Task: estimate the vdW-DF-C09 result for tetragonal TaVPd2Al2 in P-4m2, no. 115.
Answer: lowest optical phonon at the zone centre (negative if imaginary) 131.8 cm⁻¹

Task: estimate the r2SCAN meta-GGA result for monoclinic Ni4Au in C2/m, no. 12 (remark: without LO-TO splitting).
Answer: highest zone-center phonon frequency 280 cm⁻¹

Q: What does GGA-PBEsol give for cubic Ba2ZnWSe6 in Fm-3m, no. 225?
A: The volume is 25.3 Å³ per atom.

Q: What does PET-MAD-S 1.6 (machine-learned potential) give for orthorhombic InAlAsSb in Pmm2, no. 25?
A: The volume is 28.7 Å³ per atom.

Task: estimate the r2SCAN meta-GGA result for hexagonal Mn5Ni in P-62m, no. 189.
Answer: density 8.916 g/cm³, mean distance to the nearest neighbour 2.424 Å, lattice constant a 4.275 Å, lattice constant c 3.924 Å and mean distance from the Ni site to its 12 nearest neighbours 2.447 Å

Q: What does r2SCAN meta-GGA give for trigonal Cd4Zn2S3Se3 in P3m1, no. 156?
A: The formation energy is -0.80 eV per atom.

Experimentally, AgGaSe2 (I-42d) has a highest zone-centre phonon of 252.1 cm⁻¹ (polarised infrared spectroscopy).
Q: What does r2SCAN meta-GGA give for tetragonal AgGaSe2 in P42/m, no. 84 (remark: without LO-TO splitting)?
A: The highest zone-center phonon frequency is 287 cm⁻¹.

Q: What does BLYP give for orthorhombic CoB in Pnma, no. 62?
A: The density of states within about 0.2 eV of the Fermi level is 0.330 states/eV per atom.